{"formula": "MgZnO2", "sg": "Cm", "case": "P = 6 GPa", "xc": "PBE0", "computed energy gap [eV]": 4.53, "measured": "MgZnO2 (alloy, P63mc): band gap = 4.5 eV (film)"}
{"formula": "In5P2As3", "sg": "R3m", "xc": "DFT-PBE", "ΔH_f [eV/atom]": -0.23}
{"formula": "FeCo3", "sg": "Pm-3m", "xc": "DFT-PBEsol", "stiffness matrix element C44 [GPa]": 151.1, "maximum site-projected spin moment [μB]": 2.512, "Poisson's ratio (Hill)": 0.306, "v_L (polycrystal) [km/s]": 6.249, "aggregate shear-wave velocity V_S [km/s]": 3.301, "θ_D from the mean sound velocity [K]": 500.1}
{"formula": "FeWN2", "sg": "P-6m2", "case": "sheared by +0.75% between the [11-20] and [0001] axes", "xc": "DFT-PBEsol", "net magnetic moment μ [Bohr magnetons per atom]": 0.00}
{"formula": "Na2LiS3", "sg": "Amm2", "case": "under biaxial strain of +1% in the (001) plane", "xc": "SevenNet-l3i5 (machine-learned potential)", "energy relative to the unstrained structure [meV per atom]": 0.638, "mean in-plane stress (negative in compression) [GPa]": 0.476}
{"formula": "Ga2PAs", "sg": "Pmn2_1", "xc": "GW (G₀W₀@PBE)", "computed energy gap [eV]": 1.84, "measured": "Ga2PAs (alloy, F-43m): band gap = 2.0 eV (300 K)"}
{"formula": "Pd2AuIn", "sg": "Fm-3m", "xc": "DFT-PBE", "ΔH_f [eV/atom]": -0.40}
{"formula": "Ta2Mo2Ge3Si5", "sg": "Amm2", "case": "on the lattice of V2Mo2Ge3Si5", "xc": "DFT-r2SCAN", "average nearest-neighbor distance [angstrom]": 2.609, "mean bond length between the Ta site and its 10 nearest neighbours [angstrom]": 2.628}
{"formula": "AlBiSc2O6", "sg": "R32", "xc": "PW91", "mean atomic volume [A^3/atom]": 12.5}
{"formula": "WSiC2", "sg": "P6_3mc", "xc": "DFT-PBE", "a [angstrom]": 3.109, "cell length c [angstrom]": 11.26, "D_calc [g/cc]": 8.308, "average nearest-neighbor distance [angstrom]": 1.941, "minimum distance from W to its nearest neighbors [angstrom]": 2.035, "first-shell W bond distance (max.) [angstrom]": 2.138}
{"formula": "Lu2ScAlO6", "sg": "P4/mmm", "xc": "DFT-PBE", "mean atomic volume [A^3/atom]": 11.5}
{"formula": "Sr2Mn2O5", "sg": "Pbam", "case": "magnetic ordering: ferromagnetic", "xc": "WC", "maximum site-projected spin moment [μB]": 3.247, "measured": "Sr2Mn2O5 (Pbam): ordered moment = 3.44 μB (for Mn, at 20 K, by neutron diffraction, on a powder)"}
{"formula": "ZrSnS2Se2", "case": "sheet, +3% biaxial strain in its plane", "xc": "DFT-PBE", "ionization potential (IP) [eV]": 6.08}
{"formula": "C15 erbium dialuminide", "xc": "WC", "density of states N(E) averaged over approximately E_F ± 0.2 eV [states/eV per atom]": 5.274, "spin polarization near the Fermi level [%]": -90.14, "maximum site-projected spin moment [μB]": 2.443, "measured": "ordered moment = 8.8 μB (for Er, neutron diffraction)"}
{"formula": "Sn8S2Se3Te3", "sg": "Pmm2", "case": "-2% biaxial strain in the (010) plane", "xc": "DFT-PBE", "first-shell Te bond distance (max.) [angstrom]": 3.233, "strain perpendicular to the (010) plane [%]": 1.293}
{"formula": "Ti4CrFe2Pt", "sg": "R3m", "case": "at the lattice parameters of Ti4CrFe2Ni", "xc": "DFT-PBEsol", "remark": "doubtful", "density of states N(E) averaged over approximately E_F ± 0.2 eV [states/eV per atom]": 0.339}
{"formula": "HfZrTi2O8", "sg": "P2", "xc": "DFT-r2SCAN", "computed energy gap [eV]": 3.54}
{"formula": "AuCd", "sg": "Pnma", "xc": "DFT-PBEsol", "ΔH_f [eV/atom]": -0.18, "measured": "AuCd (phase not stated): formation enthalpy = -9.28 kcal/mol (298.15 K)"}
{"formula": "Sc2In2BN5", "sg": "R3m", "xc": "PET-OMat-S (machine-learned potential)", "mean atomic volume [A^3/atom]": 10.9}
{"formula": "Ge2SiN4", "sg": "P2_1/m", "case": "under biaxial strain of -1.6% in the (010) plane", "xc": "DFT-PBE", "remark": "doubtful", "energy relative to the unstrained structure [meV per atom]": 9.236}
{"formula": "Ga2AlPAs2", "sg": "P3m1", "xc": "DFT (LDA)", "remark": "without LO-TO splitting", "maximum zone-center phonon frequency (no LO-TO splitting) [cm⁻¹]": 419}
{"formula": "BaMnAu2", "sg": "P4/mmm", "case": "-1% biaxial strain in the (110) plane", "xc": "DFT-PBE", "density of states N(E) averaged over approximately E_F ± 0.2 eV [states/eV per atom]": 0.638, "average band velocity magnitude at E_F [10⁵ m/s]": 5.021, "spin polarization near the Fermi level [%]": -43.32, "maximum site-projected spin moment [μB]": 4.181}
{"formula": "Re2Cr", "sg": "P-3m1", "case": "under biaxial strain of -2.4% in the (10-10) plane", "xc": "DFT-PBE", "mean atomic volume [A^3/atom]": 13.7}
{"formula": "HfGeTiO6", "sg": "Imm2", "xc": "DFT-r2SCAN", "ΔH_f [eV/atom]": -2.64}